DFT results

the orthorhombic AlGaInAs$_{3}$ (010) surface (#44) (6.2 Å thick) was studied in PBE0@PBE, where its E$_{vac}$ − E$_{CBM}$ equals 4.18 eV.
the monoclinic Ni$_{2}$GeSi (100) surface (#4) (4.6 Å thick) was studied in GGA-PBEsol, where its work function φ equals 4.67 eV.
Within GGA-PBEsol, a (100)-oriented surface of triclinic copper(II) metavanadate (CuV$_{2}$O$_{6}$) (#2) (3.5 Å thick) is found to have an ionization energy of 6.45 eV.
A neutral Al vacancy (VAl) (site 1 of 2) in rhombohedral Al$_{3}$GaO$_{6}$ (#148) (40-atom simulation cell) was studied in r2SCAN+rVV10, where its computed maximum bandgap in the neighbourhood of the Fermi energy equals 4.846 eV and its computed energy of the lowest unoccupied state relative to the highest occupied state equals 0.044 eV. In the lab, Al3GaO6 (alloy, R-3c) shows a band gap of 7.88 eV (film, XPS energy-loss onset).